Simulation summary

1T-hafnium(IV) selenide (space group P$\bar{3}$m1) (-3% biaxial strain in the (0001) plane) was studied in r2SCAN+rVV10, where its mean atomic volume equals 24 Å3/atom. cubic BaSnN$_{3}$ (space group Pm$\bar{3}$m) was studied in PBE, where its mean atomic volume equals 16 Å3/atom. Within PET-OMat-S (machine-learned potential), cubic perovskite SrCoO3 (space group Pm-3m) (-1% biaxial strain in the (001) plane) is found to have a mean atomic volume of 11 Å3/atom. When unstrained SrCoO3 (Pm-3m) is measured, the volume is 11.23 Å³/atom (diffraction). Within PET-OMat-S (machine-learned potential), orthorhombic WMoRu$_{2}$Co$_{4}$ (space group Amm2) (+2% biaxial strain in the (001) plane) is found to have a mean atomic volume of 13 Å3/atom. TaMoS2Te2 (space group P-6m2) (-0.8% uniaxial strain along [0001]) was studied in LDA, where its mean atomic volume equals 20 Å3/atom. Within r2SCAN, Sc3AlN4 (space group P-43m) (-0.75% uniaxial strain along [110]) is found to have a mean atomic volume of 13 Å3/atom. monoclinic In$_{4}$S$_{3}$Se$_{3}$ (space group P2/m) was studied in PBE+D3(BJ), where its mean atomic volume equals 24 Å3/atom. Within GFN1-xTB (tight binding), Si5CGe4 (space group R3m) (-2% uniaxial strain along [0001]) is found to have a mean atomic volume of 20 Å3/atom. orthorhombic HfTi$_{3}$Si$_{8}$ (space group C222) (-1% biaxial strain in the (001) plane) was studied in LDA, where its mean atomic volume equals 14 Å3/atom. Within rev-vdW-DF2, monoclinic SnWS$_{4}$ (space group P2/m) is found to have a mean atomic volume of 21 Å3/atom. rhombohedral Ge$_{3}$Si$_{3}$N$_{8}$ (space group R3) was studied in MACE-MPA-0 (machine-learned potential), where its mean atomic volume equals 11 Å3/atom. tetragonal HfSi$_{4}$C$_{5}$ (space group I$\bar{4}$m2) was studied in PBE, where its mean atomic volume equals 12 Å3/atom. tetragonal Sr$_{2}$TiNbO$_{6}$ (space group P4/mmm) (-2.4% uniaxial strain along [001]) was studied in PBEsol, where its mean atomic volume equals 12 Å3/atom. orthorhombic BST 50/50 (space group Amm2) (+4.5% biaxial strain in the (001) plane) was studied in PBE, where its mean atomic volume equals 14 Å3/atom. Within PBE, hexagonal lead(II) telluride (space group P6$_{3}$/mmc) is found to have a mean atomic volume of 44 Å3/atom. Experimentally, PbTe (Fm-3m) has a volume of 33.61 Å³/atom (298 K, diffraction). Within MACE-MPA-0 (machine-learned potential), tetragonal Mg$_{2}$CdZnO$_{4}$ (space group P4mm) is found to have a mean atomic volume of 11 Å3/atom. orthorhombic FePd$_{2}$Pt (space group Fmmm) (spins alternating (001) planes) was studied in PBE, where its mean atomic volume equals 15 Å3/atom. Hf2MoN3 (space group Immm) was studied in MACE-MPA-0 (machine-learned potential), where its mean atomic volume equals 11 Å3/atom. hexagonal diamond elemental silicon (+2.4% uniaxial strain along [0001]) was studied in PET-OMAD-S (machine-learned potential), where its mean atomic volume equals 20 Å3/atom. In the lab, unstrained Si (Fd-3m) shows a volume of 20.02 Å³/atom (diffraction). SrPbRu2O6 (space group Pmn21) was studied in r2SCAN, where its mean atomic volume equals 12 Å3/atom. trigonal GaBP$_{2}$ (space group P3m1) was studied in LDA, where its mean atomic volume equals 15 Å3/atom. Within Stillinger-Weber (force field), rhombohedral Cd$_{5}$SSe$_{2}$Te$_{2}$ (space group R3m) is found to have a mean atomic volume of 29 Å3/atom. Within r2SCAN+D3(BJ), rhombohedral InGaSe$_{2}$ (space group R3m) (at 6 GPa) is found to have a mean atomic volume of 24 Å3/atom. monoclinic W$_{4}$MoN$_{5}$ (space group Cm) (at 8 GPa) was studied in r2SCAN, where its mean atomic volume equals 10 Å3/atom.